Relaxed structures from a DFT study of interstitial Ru in Sb2S3 (Pnma)

They can include metastable forms and reference structures, such as a clean host or a free molecule. Learned potentials proposed many of the starting structures, and made any amorphous part.

A periodic cell (RuS72Sb48, charge +2), relaxed in r2SCAN+rVV10:
121
Lattice="0 11.4668 -11.2231 0 -11.4668 -11.2231 -11.522 0 -11.2231" pbc="T T T"
Sb -9.566 -1.172 -28.083
S -7.751 1.437 -27.096
S -11.518 -2.291 -26.321
S -7.694 -2.296 -26.344
Sb -9.606 2.539 -25.731
S -9.617 6.257 -25.55
S -9.597 -5.217 -25.541
S -5.797 0.441 -24.547
S -9.605 0.495 -24.234
Sb -5.743 -3.21 -24.087
Sb -9.588 -3.212 -23.988
S -11.509 3.412 -23.462
S -7.609 3.365 -23.453
Sb -3.832 1.093 -23.27
S -11.513 -4.341 -22.747
S -7.63 -4.247 -22.743
S -7.71 7.127 -22.747
Sb -11.452 -10.336 -22.463
Sb -7.747 1.129 -22.443
Sb -9.675 -6.957 -21.76
Sb -9.521 4.509 -21.749
Sb -5.673 4.37 -21.628
S -9.582 -1.451 -21.384
S -5.509 -1.313 -21.358
S -2.158 -1.316 -21.368
S -9.638 10.03 -21.384
Ru -3.831 0.488 -20.887
S -9.678 -9.26 -20.794
S -9.527 2.209 -20.776
S -5.658 2.057 -20.582
S -2.009 2.062 -20.573
Sb -3.843 -2.688 -20.064
Sb -11.513 -2.566 -20.14
Sb -0.057 -2.404 -20.058
Sb -7.708 8.902 -20.136
S -7.761 -6.287 -20
S -3.846 -6.251 -19.977
Sb -7.647 -2.42 -20.033
S -7.578 5.064 -19.985
S -11.443 5.187 -19.993
S -3.836 5.149 -19.869
S -3.834 -0.562 -18.625
S -7.655 -0.424 -18.568
S -0.022 -0.43 -18.555
S -7.674 10.935 -18.636
Sb -11.464 3.188 -18.453
Sb -7.74 -8.279 -18.449
Sb -7.64 3.11 -18.326
Sb -3.833 3.143 -18.321
Sb -0.029 3.109 -18.324
S -9.539 -3.388 -17.952
S -5.772 8.014 -17.872
S -9.661 8.056 -17.908
S -5.771 -3.416 -17.812
S -1.915 -3.426 -17.791
S -9.637 -7.161 -17.175
S -5.803 -7.2 -17.229
S -1.888 -7.205 -17.229
S -9.56 4.304 -17.177
S -5.771 4.277 -17.093
S -1.899 4.276 -17.096
Sb -9.641 -1.161 -16.878
Sb -5.754 10.293 -16.9
Sb -5.805 -1.174 -16.765
Sb -1.877 -1.174 -16.764
Sb -3.856 6.916 -16.171
Sb -7.677 -4.566 -16.076
Sb -0.009 -4.571 -16.073
Sb -7.699 6.891 -16.076
S -3.848 -9.952 -15.967
Sb -3.839 -4.562 -16.041
S -11.46 1.44 -15.878
S -7.669 1.447 -15.755
S -3.834 1.448 -15.761
S -0.008 1.448 -15.752
S -11.51 -2.29 -15.142
S -7.696 -2.279 -15.116
S -3.847 -2.3 -15.06
S -3.844 9.153 -15.142
Sb -5.8 -8.844 -14.767
Sb -1.89 -8.849 -14.762
Sb -9.601 2.539 -14.515
Sb -5.747 2.557 -14.496
Sb -1.931 2.556 -14.488
S -5.774 6.248 -14.37
S -1.901 6.247 -14.376
S -5.79 -5.235 -14.337
S -1.917 -5.237 -14.333
S -1.887 -11.043 -13.342
S -9.601 0.492 -13.023
S -5.742 0.502 -13.008
S -1.931 0.502 -13.004
Sb -1.946 8.257 -12.868
Sb -9.624 -3.208 -12.773
Sb -5.777 -3.226 -12.756
Sb -1.924 -3.228 -12.753
S -3.844 -8.022 -12.506
S -7.693 3.409 -12.251
S -0.067 -8.1 -12.246
S -3.838 3.425 -12.224
S -3.835 7.139 -11.591
S -3.854 -4.354 -11.537
S -0.053 7.224 -11.521
Sb -7.652 1.129 -11.282
Sb -0.025 1.132 -11.272
Sb -3.839 1.152 -11.246
Sb -5.792 4.551 -10.498
Sb -1.888 4.551 -10.491
Sb -2.004 -7.095 -10.401
S -5.779 -1.488 -10.203
S -1.929 -1.485 -10.207
S -5.784 2.283 -9.496
S -1.903 2.286 -9.485
Sb -3.847 -2.583 -8.944
S -0.096 -6.411 -8.767
S -3.85 -0.542 -7.439
S -0.024 -0.524 -7.424
Sb -3.843 3.156 -7.307
S -1.924 -3.448 -6.657
Sb -1.928 -1.173 -5.681
Sb -0.007 -4.573 -4.86

A periodic cell (RuS72Sb48, charge +4, atomic moments summing to 1.7 μB), relaxed in r2SCAN+rVV10:
121
Lattice="0 11.4668 -11.2231 0 -11.4668 -11.2231 -11.522 0 -11.2231" pbc="T T T"
Sb -11.478 -2.455 -31.17
Sb -9.541 -1.144 -28.101
S -7.747 1.437 -27.096
S -11.508 1.449 -26.947
S -7.716 -2.29 -26.32
Sb -9.586 2.541 -25.725
S -9.639 -5.202 -25.513
S -9.597 6.269 -25.506
S -5.803 0.434 -24.557
S -9.583 0.497 -24.193
Sb -5.763 -3.192 -24.1
Sb -9.608 -3.184 -23.926
S -11.489 3.422 -23.434
S -7.578 3.365 -23.414
Sb -3.821 1.1 -23.338
S -7.655 -4.238 -22.742
S -7.694 7.128 -22.722
Sb -11.39 -10.362 -22.496
Sb -7.754 1.12 -22.448
Sb -9.677 -6.964 -21.766
Sb -9.49 4.507 -21.735
Sb -5.652 4.377 -21.604
S -9.666 -1.509 -21.361
S -5.397 -1.19 -21.412
S -9.592 10.004 -21.356
S -2.088 -1.297 -21.323
Ru -3.797 0.46 -20.893
S -9.672 -9.259 -20.782
S -9.51 2.205 -20.756
S -2.034 2.049 -20.584
S -5.572 2.069 -20.528
Sb -7.671 8.891 -20.129
S -7.768 -6.267 -19.991
S -3.833 -6.202 -19.966
Sb -3.822 -2.59 -19.981
S -7.54 5.055 -19.969
S -11.421 5.203 -19.978
Sb -7.829 -2.515 -19.878
S -3.805 5.155 -19.844
S -3.829 -0.47 -18.614
S -7.667 -0.406 -18.609
S -7.637 10.935 -18.63
Sb -7.732 -8.275 -18.457
S -0.002 -0.414 -18.543
Sb -11.459 3.188 -18.46
Sb -7.635 3.104 -18.285
Sb -0.026 3.119 -18.272
Sb -3.827 3.172 -18.235
S -9.521 -3.351 -18.08
S -9.678 8.092 -17.964
S -5.767 -3.389 -17.844
S -1.945 -3.393 -17.832
S -5.763 8.008 -17.826
S -9.641 -7.158 -17.167
S -5.811 -7.184 -17.216
S -1.867 -7.189 -17.216
S -9.543 4.305 -17.171
S -5.77 4.302 -17.069
S -1.871 4.316 -17.05
Sb -9.7 -1.121 -16.929
Sb -5.753 10.3 -16.867
Sb -5.874 -1.169 -16.743
Sb -1.842 -1.17 -16.727
Sb -3.872 6.947 -16.206
Sb -3.843 -4.541 -16.063
S -3.838 -9.933 -15.968
Sb -7.672 -4.585 -16
Sb -0.007 -4.573 -16.033
Sb -7.693 6.884 -15.997
S -11.432 1.433 -15.889
S -7.665 1.446 -15.748
S -3.822 1.48 -15.727
S -11.468 -2.267 -15.183
S -7.719 -2.255 -15.148
S -3.866 -2.284 -15.073
S -0.004 -2.266 -15.113
S -3.845 9.146 -15.097
Sb -5.794 -8.83 -14.78
Sb -1.869 -8.829 -14.791
Sb -9.591 2.55 -14.534
Sb -5.738 2.572 -14.455
Sb -1.915 2.583 -14.44
S -5.803 -5.214 -14.334
S -1.921 -5.224 -14.346
S -5.804 6.242 -14.343
S -1.876 6.261 -14.331
S -1.86 -11.038 -13.361
S -9.569 0.499 -13.009
S -5.735 0.513 -12.989
S -1.921 0.518 -12.981
Sb -1.949 -3.21 -12.754
Sb -1.931 8.288 -12.826
Sb -9.616 -3.188 -12.699
Sb -5.778 -3.195 -12.721
S -3.821 -8.022 -12.538
S -0.068 -8.106 -12.223
S -7.69 3.426 -12.219
S -3.83 3.449 -12.231
S -3.868 -4.369 -11.557
S -3.832 7.193 -11.586
S -0.037 -4.339 -11.513
S -0.035 7.228 -11.489
Sb -7.618 1.154 -11.227
Sb -3.83 1.178 -11.244
Sb -0.033 1.155 -11.218
Sb -5.799 4.591 -10.482
Sb -1.859 4.589 -10.473
Sb -1.974 -7.074 -10.367
S -5.77 -1.475 -10.214
S -1.984 -1.462 -10.228
S -5.773 2.325 -9.475
S -1.897 2.32 -9.468
Sb -3.868 -2.566 -8.931
Sb -0.088 -2.59 -8.945
S -0.101 -6.405 -8.746
S -3.868 -0.537 -7.421
S -0.087 -0.527 -7.44
Sb -3.835 3.201 -7.307
S -1.955 -3.461 -6.614
Sb -1.95 -1.169 -5.669
Sb -0.049 -4.597 -4.766

A periodic cell (RuS72Sb48), relaxed in r2SCAN+rVV10:
121
Lattice="0 11.4668 -11.2231 0 -11.4668 -11.2231 -11.522 0 -11.2231" pbc="T T T"
S -11.509 -0.556 -30.017
Sb -9.548 -1.212 -27.995
Sb -11.513 -4.534 -27.303
S -7.768 1.516 -27.105
S -7.724 -2.273 -26.317
Sb -9.663 2.597 -25.767
Sb -5.849 2.448 -25.734
S -9.66 -5.193 -25.537
S -5.987 0.386 -24.418
S -9.644 0.531 -24.243
Sb -9.647 -3.154 -24.023
Sb -5.799 -3.144 -23.946
S -7.658 3.408 -23.447
S -11.455 7.15 -22.808
S -7.748 -4.263 -22.745
S -7.639 7.148 -22.712
Sb -7.64 1.082 -22.626
Sb -11.515 1.193 -22.444
Sb -3.688 0.916 -22.294
Sb -9.58 4.514 -21.664
Sb -5.733 4.454 -21.59
Sb -9.621 -6.816 -21.54
S -1.772 -1.737 -21.428
S -5.822 -1.463 -21.362
S -9.664 -1.43 -21.407
S -9.534 9.949 -21.355
Ru -1.768 0.477 -20.691
S -9.645 2.27 -20.672
S -9.674 -9.119 -20.643
S -5.737 2.231 -20.55
Sb -3.882 -2.653 -20.131
Sb -7.732 -2.527 -20.099
Sb -11.379 8.687 -20.091
Sb -7.614 8.878 -20.114
S -3.877 -6.251 -19.966
S -1.849 2.656 -20.041
S -7.659 -6.181 -19.92
S -7.735 5.173 -19.886
S -11.408 -6.047 -19.797
S -3.973 5.305 -19.816
S -3.447 -0.317 -19.076
S -7.78 -0.484 -18.588
S -7.638 10.921 -18.595
Sb -7.714 3.187 -18.352
Sb -7.684 -8.186 -18.295
Sb -3.9 3.256 -18.34
Sb 0 3.389 -18.347
S -1.933 -3.411 -17.932
S -5.695 -3.284 -17.948
S -9.663 -3.413 -17.804
S -9.585 8.031 -17.837
S -5.745 8.001 -17.774
S -1.966 -7.191 -17.151
S -5.715 -7.127 -17.118
Sb -1.868 -1.083 -17.117
S -9.696 4.253 -17.088
S -5.956 4.328 -16.996
S -1.958 4.353 -17.038
S -9.371 -6.975 -16.947
Sb -9.677 -1.092 -16.944
Sb -5.775 10.3 -16.865
Sb -5.893 -1.207 -16.674
Sb -7.76 -4.582 -16.073
Sb -3.866 -4.514 -16.071
Sb -7.655 6.869 -16.046
Sb -3.851 6.875 -16.037
S -3.902 -10.069 -15.829
S -0.029 1.453 -15.777
S -3.915 1.468 -15.734
S -7.832 1.401 -15.621
S -7.64 -2.181 -15.137
S -3.896 -2.246 -15.1
S -0.022 -2.248 -15.147
S -3.836 9.145 -15.025
Sb -2.025 -8.905 -14.636
Sb -1.971 2.535 -14.508
Sb -9.723 2.59 -14.524
S -1.954 -5.158 -14.354
Sb -5.83 2.554 -14.428
S -5.769 -5.213 -14.335
S -9.511 -5.104 -14.315
S -1.919 6.21 -14.295
S -5.813 6.292 -14.27
S -1.959 -10.99 -13.142
S -1.952 0.507 -12.989
S -5.833 0.517 -12.933
Sb -1.902 8.277 -12.917
Sb -5.744 -3.208 -12.808
Sb -1.953 -3.147 -12.807
S -9.837 0.556 -12.849
Sb -9.542 -3.137 -12.657
S -3.875 3.438 -12.252
S -0.024 3.449 -12.224
S -7.768 3.46 -12.192
S -0.193 -7.926 -12.086
S -3.684 -8.13 -11.878
S -3.83 -4.29 -11.541
S -0.051 -4.252 -11.543
S -3.867 7.22 -11.536
Sb -0.231 -10.255 -11.414
Sb -3.881 1.145 -11.306
Sb -7.755 1.292 -11.034
Sb -1.928 4.548 -10.493
Sb -5.806 4.588 -10.486
Sb -2.004 -6.795 -10.393
S -5.737 -1.44 -10.159
S -1.956 -1.412 -10.177
S -5.813 2.313 -9.499
S -1.947 2.311 -9.485
Sb -3.841 -2.537 -8.907
Sb -0.034 -2.531 -8.949
S -0.026 5.213 -8.718
S -3.839 -0.549 -7.351
S -0.076 -0.513 -7.39
Sb -3.865 3.217 -7.201
Sb -0.025 3.169 -7.245
S -1.936 -3.473 -6.535
Sb -1.954 -1.199 -5.541
Sb -0.024 -4.527 -4.874
S -0.079 1.462 -4.587
S -0.033 -2.296 -3.811

A periodic cell (RuS72Sb48, charge -2), relaxed in r2SCAN+rVV10:
121
Lattice="0 11.4668 -11.2231 0 -11.4668 -11.2231 -11.522 0 -11.2231" pbc="T T T"
Sb -11.289 2.34 -29.266
Sb -9.551 -1.167 -28.117
Sb -11.518 -4.609 -27.271
S -7.808 1.477 -26.982
S -7.676 -2.307 -26.297
Sb -9.562 2.625 -25.61
S -9.57 -5.228 -25.516
S -9.613 6.238 -25.504
S -5.848 0.48 -24.271
S -9.724 0.538 -24.209
Sb -9.601 -3.189 -24.035
Sb -5.795 -3.188 -24.025
S -11.491 -8.106 -23.676
S -7.74 3.427 -23.534
S -11.491 3.531 -23.281
S -7.686 -4.269 -22.735
S -7.689 7.194 -22.732
Sb -11.505 -10.307 -22.557
Sb -3.868 1.163 -22.555
Sb -7.693 1.21 -22.457
Sb -9.578 4.536 -21.649
Sb -9.752 -6.848 -21.464
Sb -5.612 4.618 -21.46
S -5.74 -1.461 -21.377
S -1.923 -1.48 -21.383
S -9.605 -1.43 -21.353
S -9.634 10.002 -21.379
S -1.927 2.366 -20.955
S -9.644 -9.223 -20.828
S -5.735 2.24 -20.831
S -9.495 2.321 -20.617
Sb -3.857 -2.641 -20.183
Sb -11.514 8.823 -20.183
Sb -11.519 -2.552 -20.108
Sb -7.695 -2.544 -20.098
Sb -7.676 8.924 -20.095
S -3.908 -6.229 -19.874
S -3.578 5.096 -19.929
S -11.458 5.238 -19.873
S -7.881 -6.227 -19.844
S -7.489 5.234 -19.844
Ru -1.928 3.505 -18.815
S -3.799 -0.641 -18.597
S -0.05 -0.645 -18.596
S -7.653 -0.508 -18.601
S -7.72 10.964 -18.604
Sb -11.464 3.179 -18.383
Sb -7.839 -8.25 -18.26
Sb -7.531 3.215 -18.249
Sb -4.089 2.344 -18.038
S -5.772 -3.459 -17.819
S -1.926 -3.549 -17.777
S -9.598 -3.421 -17.84
S -9.602 8.005 -17.817
S -5.776 8.044 -17.837
S -1.924 -7.194 -17.172
S -9.767 -7.18 -17.091
S -5.847 -7.151 -17.14
S -9.527 4.317 -17.138
S -5.606 4.294 -17.089
Sb -5.816 -1.167 -16.888
Sb -1.926 -1.274 -16.81
Sb -9.682 -1.177 -16.798
S -1.926 4.567 -16.773
Sb -5.688 10.288 -16.794
Sb -7.721 -4.588 -16.057
Sb -3.849 -4.608 -16.053
Sb -3.804 6.845 -16.083
Sb -7.652 6.886 -16.062
S -3.905 -9.997 -15.827
S -11.472 1.471 -15.825
S -7.565 1.481 -15.759
S -3.688 1.509 -15.664
S -0.162 1.51 -15.666
S -3.853 -2.352 -15.05
S -11.511 -2.251 -15.088
S -7.696 -2.309 -15.08
S -3.859 9.218 -15.089
S 0.001 -2.351 -15.049
Sb -1.927 3.08 -14.741
Sb -5.77 -8.922 -14.48
Sb -1.927 -8.931 -14.496
Sb -9.605 2.546 -14.477
Sb -5.811 2.626 -14.381
S -5.804 -5.231 -14.296
S -1.927 -5.233 -14.291
S -5.763 6.24 -14.28
S -1.926 6.372 -14.278
S -1.925 -11.003 -13.097
S -9.53 0.479 -13.048
S -5.654 0.543 -12.98
S -1.923 0.661 -12.889
Sb -9.579 -3.19 -12.803
Sb -5.779 -3.194 -12.812
Sb -1.928 -3.147 -12.841
Sb -1.928 8.383 -12.72
S -3.884 -8.106 -12.453
S -7.634 3.424 -12.311
S -3.879 3.532 -12.06
S -3.851 -4.245 -11.543
S -0.005 -4.242 -11.542
S -3.832 7.201 -11.529
S -0.019 7.201 -11.53
Sb -7.685 1.212 -11.223
Sb -3.78 1.182 -11.227
Sb -0.066 1.179 -11.229
Sb -1.928 -6.771 -10.644
Sb -5.776 4.545 -10.422
Sb -1.911 4.599 -10.35
S -5.77 -1.429 -10.13
S -1.927 -1.449 -10.124
S -5.874 2.324 -9.4
S -1.923 2.345 -9.357
Sb -3.852 -2.552 -8.887
S -0.272 -6.374 -8.711
S -3.835 -0.54 -7.346
S -0.014 -0.536 -7.348
Sb -3.899 3.18 -7.158
S -1.926 -3.444 -6.56
Sb -1.92 -1.172 -5.533
Sb -0.049 -4.619 -4.864

A periodic cell (RuS72Sb48, charge -1, atomic moments summing to 0.9 μB), relaxed in r2SCAN+rVV10:
121
Lattice="0 11.4668 -11.2231 0 -11.4668 -11.2231 -11.522 0 -11.2231" pbc="T T T"
Sb -11.288 2.426 -29.245
Sb -9.549 -1.183 -28.065
S -7.753 1.494 -26.963
S -11.516 -2.35 -26.261
S -7.675 -2.301 -26.276
Sb -9.522 2.622 -25.566
S -9.574 -5.242 -25.504
S -9.606 6.233 -25.501
S -9.69 0.53 -24.202
S -5.801 0.483 -24.246
Sb -9.598 -3.204 -24.028
Sb -5.78 -3.173 -23.99
S -11.49 -8.068 -23.595
S -7.718 3.412 -23.533
S -11.49 3.514 -23.318
S -7.672 -4.279 -22.727
S -7.687 7.187 -22.718
Sb -11.501 -10.298 -22.547
Sb -3.855 1.159 -22.515
Sb -7.674 1.194 -22.442
Sb -9.57 4.553 -21.624
Sb -9.743 -6.85 -21.482
Sb -5.632 4.597 -21.487
S -5.726 -1.459 -21.375
S -1.908 -1.467 -21.37
S -9.6 -1.433 -21.352
S -9.618 10.025 -21.359
S -9.614 -9.212 -20.798
S -5.743 2.238 -20.806
S -1.925 2.354 -20.844
S -9.526 2.299 -20.652
Sb -3.842 -2.623 -20.17
Sb -11.506 8.852 -20.158
Sb -7.694 -2.536 -20.077
Sb -7.674 8.931 -20.098
S -7.812 -6.25 -19.857
S -3.901 -6.235 -19.883
S -3.61 5.137 -19.929
S -11.463 5.225 -19.884
S -7.543 5.216 -19.854
Ru -2.021 3.642 -18.742
S -3.792 -0.621 -18.589
S -0.035 -0.625 -18.569
S -7.641 -0.493 -18.603
S -7.699 10.954 -18.575
Sb -11.489 3.171 -18.373
Sb -7.789 -8.27 -18.26
Sb -7.588 3.205 -18.247
Sb -4.145 2.417 -17.991
S -9.592 -3.411 -17.864
S -5.766 -3.452 -17.818
S -1.922 -3.537 -17.765
S -9.594 8.005 -17.795
S -5.761 8.037 -17.803
S -1.924 -7.186 -17.171
S -9.734 -7.178 -17.123
S -5.823 -7.152 -17.132
S -9.561 4.316 -17.125
S -5.679 4.305 -17.083
Sb -5.806 -1.166 -16.885
Sb -1.92 -1.258 -16.804
Sb -9.668 -1.179 -16.802
Sb -5.692 10.302 -16.808
S -1.847 4.51 -16.673
Sb -7.724 -4.575 -16.052
Sb -3.864 -4.596 -16.051
Sb -0.008 -4.608 -16.042
Sb -7.666 6.895 -16.041
Sb -3.831 6.879 -16.038
S -3.868 -9.996 -15.804
S -11.493 1.475 -15.818
S -7.62 1.49 -15.73
S -0.113 1.481 -15.683
S -3.744 1.491 -15.645
S -7.703 -2.3 -15.083
S -11.502 -2.239 -15.092
S -3.844 9.204 -15.067
S -3.858 -2.344 -15.045
Sb -5.743 -8.916 -14.453
Sb -1.927 -8.922 -14.489
Sb -9.622 2.56 -14.487
Sb -1.934 2.856 -14.529
S -5.814 -5.234 -14.294
S -1.933 -5.234 -14.289
Sb -5.854 2.634 -14.324
S -5.75 6.253 -14.267
S -1.907 6.355 -14.258
S -1.91 -10.985 -13.069
S -9.572 0.5 -13.023
S -5.688 0.534 -12.975
S -1.915 0.646 -12.93
Sb -9.578 -3.202 -12.792
Sb -5.777 -3.2 -12.805
Sb -1.935 -3.161 -12.831
Sb -1.906 8.379 -12.722
S -3.871 -8.092 -12.377
S -7.65 3.431 -12.296
S -3.87 3.518 -12.12
S -3.858 -4.259 -11.54
S -0.011 -4.252 -11.538
S -3.813 7.207 -11.519
S -0.003 7.201 -11.507
Sb -7.7 1.214 -11.204
Sb -3.817 1.199 -11.231
Sb -0.025 1.194 -11.208
Sb -1.891 -6.805 -10.607
Sb -5.809 4.562 -10.409
Sb -1.926 4.603 -10.368
S -5.776 -1.423 -10.137
S -1.935 -1.428 -10.139
S -5.838 2.311 -9.431
S -1.926 2.341 -9.389
Sb -3.849 -2.535 -8.894
Sb -0.002 -2.543 -8.887
S -0.227 -6.318 -8.702
S -0.018 -0.524 -7.352
S -3.841 -0.528 -7.348
Sb -3.889 3.18 -7.157
S -1.925 -3.439 -6.564
Sb -1.897 -1.171 -5.539
Sb -0.069 -4.62 -4.853

A periodic cell (RuS72Sb48, charge +1, atomic moments summing to 0.8 μB), relaxed in r2SCAN+rVV10:
121
Lattice="0 11.4668 -11.2231 0 -11.4668 -11.2231 -11.522 0 -11.2231" pbc="T T T"
Sb -11.489 3.306 -29.545
Sb -9.496 -1.218 -27.964
Sb -11.504 -4.51 -27.319
S -11.5 1.445 -26.971
S -7.647 1.456 -26.984
S -11.515 -2.23 -26.384
S -7.729 -2.228 -26.358
Sb -9.599 2.569 -25.723
S -9.63 -5.198 -25.564
S -9.568 0.518 -24.206
S -5.762 0.477 -24.237
Sb -9.637 -3.182 -24.023
Sb -5.8 -3.15 -23.927
S -11.511 3.426 -23.456
S -7.62 3.421 -23.426
S -11.452 7.148 -22.82
S -7.734 -4.295 -22.745
S -7.62 7.137 -22.727
Sb -7.643 1.148 -22.47
Sb -11.501 1.158 -22.462
Sb -3.751 1.076 -22.385
Sb -9.568 4.527 -21.681
Sb -9.601 -6.878 -21.569
Sb -5.722 4.501 -21.594
S -1.84 -1.769 -21.473
S -9.636 -1.453 -21.414
S -5.799 -1.48 -21.393
S -9.525 9.942 -21.381
Ru -1.837 0.421 -20.713
S -9.599 2.259 -20.707
S -9.659 -9.169 -20.646
S -5.687 2.221 -20.634
Sb -3.892 -2.704 -20.162
Sb -7.713 -2.534 -20.098
Sb -11.392 8.705 -20.124
Sb -7.607 8.88 -20.118
S -3.858 -6.28 -19.978
S -1.877 2.618 -20.035
S -11.518 5.198 -19.955
S -7.647 -6.242 -19.916
S -7.704 5.163 -19.894
S -11.402 -6.116 -19.785
S -3.951 5.305 -19.788
S -3.503 -0.357 -19.106
S -0.103 -0.468 -18.964
S -7.749 -0.49 -18.603
S -7.602 10.934 -18.618
Sb -7.656 -8.225 -18.307
Sb -7.709 3.202 -18.308
Sb -3.877 3.253 -18.306
S -1.916 -3.404 -17.954
S -5.691 -3.302 -17.928
S -9.603 8.084 -17.898
S -9.635 -3.43 -17.826
S -5.718 8.011 -17.805
S -1.935 -7.197 -17.178
Sb -1.868 -1.061 -17.188
S -5.695 -7.151 -17.123
S -9.671 4.265 -17.096
S -9.377 -7.051 -16.962
Sb -9.65 -1.108 -16.969
S -5.957 4.347 -16.967
S -1.927 4.313 -17.031
Sb -5.718 10.326 -16.933
Sb -5.865 -1.219 -16.656
Sb -7.731 -4.589 -16.07
Sb -3.852 -4.507 -16.089
Sb -7.638 6.878 -16.059
Sb -3.833 6.891 -16.078
S -3.867 -10.046 -15.839
S -3.884 1.464 -15.737
S -7.811 1.396 -15.623
S -7.626 -2.204 -15.138
S -3.864 -2.242 -15.114
S -3.817 9.144 -15.045
Sb -1.974 -8.889 -14.674
Sb -5.758 -8.956 -14.485
Sb -1.932 2.531 -14.503
Sb -9.703 2.563 -14.505
S -1.92 -5.16 -14.381
Sb -5.801 2.542 -14.429
S -5.745 -5.212 -14.35
S -9.501 -5.127 -14.325
S -1.909 6.188 -14.319
S -5.829 6.319 -14.307
S -1.972 -10.956 -13.149
S -1.924 0.488 -13
Sb -1.898 8.262 -12.956
S -9.843 0.525 -12.86
S -5.808 0.497 -12.944
Sb -5.722 -3.208 -12.805
Sb -1.922 -3.163 -12.817
Sb -9.532 -3.152 -12.671
S -7.763 3.424 -12.196
S -3.853 3.421 -12.248
S -0.179 -7.948 -12.052
S -3.669 -8.048 -11.951
S -3.803 -4.309 -11.557
S -0.031 -4.289 -11.551
S -3.875 7.184 -11.576
Sb -0.222 -10.281 -11.403
Sb -3.856 1.121 -11.313
Sb -7.73 1.248 -11.045
Sb -1.907 4.525 -10.506
Sb -5.777 4.559 -10.488
Sb -1.938 -6.78 -10.301
S -5.714 -1.462 -10.185
S -1.925 -1.435 -10.198
S -5.797 2.277 -9.506
S -1.915 2.289 -9.492
Sb -0.012 -2.555 -8.957
Sb -3.817 -2.557 -8.938
S -3.797 -0.549 -7.391
S -0.052 -0.536 -7.406
Sb -3.846 3.184 -7.211
Sb -0.01 3.164 -7.244
S -1.915 -3.486 -6.554
Sb -1.924 -1.218 -5.549
Sb -0.004 -4.554 -4.871
S -0.048 1.444 -4.608
S -0.013 -2.313 -3.827

A periodic cell (RuS72Sb48, charge +3, atomic moments summing to 0.9 μB), relaxed in r2SCAN+rVV10:
121
Lattice="0 11.4668 -11.2231 0 -11.4668 -11.2231 -11.522 0 -11.2231" pbc="T T T"
Sb -9.546 -1.149 -28.105
S -7.753 1.442 -27.102
S -11.52 1.45 -26.949
S -11.517 -2.261 -26.331
S -7.715 -2.277 -26.346
Sb -9.598 2.548 -25.726
S -9.625 -5.197 -25.52
S -9.611 6.27 -25.526
S -5.808 0.435 -24.571
S -9.596 0.492 -24.214
Sb -5.76 -3.18 -24.083
Sb -9.595 -3.188 -23.942
S -11.502 3.414 -23.448
S -7.595 3.361 -23.442
Sb -3.836 1.093 -23.324
S -7.642 -4.243 -22.744
S -7.713 7.134 -22.735
Sb -11.431 -10.338 -22.479
Sb -7.764 1.118 -22.463
Sb -9.693 -6.953 -21.755
Sb -9.503 4.511 -21.741
Sb -5.666 4.373 -21.634
S -9.632 -1.493 -21.368
S -5.489 -1.255 -21.36
S -2.124 -1.288 -21.36
S -9.621 10.007 -21.369
Ru -3.823 0.46 -20.929
S -9.684 -9.257 -20.789
S -9.518 2.204 -20.776
S -5.602 2.064 -20.558
S -2.047 2.075 -20.546
Sb -7.699 8.894 -20.138
S -7.774 -6.269 -19.996
S -3.843 -6.215 -19.977
Sb -3.855 -2.615 -20.008
Sb -0.002 -2.438 -19.969
S -7.562 5.061 -19.983
S -11.434 5.201 -19.99
Sb -7.761 -2.492 -19.912
S -3.833 5.149 -19.869
S -3.832 -0.505 -18.622
S -7.673 -0.408 -18.587
S -0.022 -0.411 -18.551
S -7.652 10.942 -18.648
Sb -11.464 3.195 -18.458
Sb -7.745 -8.267 -18.448
Sb -7.649 3.12 -18.299
Sb -0.025 3.119 -18.296
Sb -3.835 3.157 -18.288
S -9.519 -3.349 -18.048
S -9.693 8.098 -17.979
S -5.769 8.012 -17.854
S -5.77 -3.39 -17.833
S -1.931 -3.395 -17.798
S -5.81 -7.187 -17.226
S -1.88 -7.192 -17.229
S -9.639 -7.144 -17.162
S -9.562 4.317 -17.172
S -5.785 4.294 -17.077
S -1.888 4.293 -17.076
Sb -9.681 -1.131 -16.911
Sb -5.752 10.301 -16.896
Sb -5.847 -1.162 -16.752
Sb -1.856 -1.159 -16.73
Sb -3.876 6.942 -16.213
S -3.847 -9.944 -15.984
Sb -7.679 -4.572 -16.024
Sb -0.015 -4.557 -16.049
Sb -3.84 -4.545 -16.047
Sb -7.702 6.893 -16.019
S -11.453 1.443 -15.891
S -7.684 1.449 -15.741
S -3.838 1.464 -15.736
S -11.493 -2.275 -15.168
S -7.716 -2.254 -15.138
S -3.865 -2.287 -15.061
S -3.853 9.152 -15.128
Sb -5.798 -8.839 -14.785
Sb -1.89 -8.837 -14.797
Sb -9.608 2.551 -14.516
Sb -5.751 2.575 -14.476
Sb -1.931 2.58 -14.466
S -5.808 6.267 -14.363
S -1.892 6.26 -14.359
S -5.804 -5.217 -14.335
S -1.918 -5.22 -14.341
S -1.875 -11.031 -13.361
S -9.607 0.496 -13.006
S -5.75 0.511 -12.998
S -1.935 0.516 -12.991
Sb -1.945 8.285 -12.851
Sb -9.638 -3.192 -12.726
Sb -5.788 -3.199 -12.732
Sb -1.939 -3.203 -12.745
S -3.834 -8.017 -12.516
S -0.081 -8.095 -12.237
S -7.702 3.417 -12.231
S -3.842 3.442 -12.227
S -3.865 -4.36 -11.559
S -3.841 7.174 -11.614
S -0.018 -4.337 -11.52
S -0.058 7.227 -11.51
Sb -3.845 1.166 -11.252
Sb -7.642 1.145 -11.245
Sb -0.041 1.144 -11.235
Sb -5.805 4.578 -10.495
Sb -1.877 4.578 -10.488
Sb -1.99 -7.088 -10.401
S -5.777 -1.486 -10.22
S -1.965 -1.481 -10.23
S -5.789 2.313 -9.485
S -1.903 2.311 -9.481
Sb -3.865 -2.582 -8.951
Sb -0.044 -2.582 -8.938
S -0.102 -6.4 -8.754
S -3.86 -0.544 -7.444
S -0.07 -0.525 -7.443
Sb -3.845 3.187 -7.323
S -1.948 -3.458 -6.64
Sb -1.947 -1.171 -5.686
Sb -0.051 -4.588 -4.796
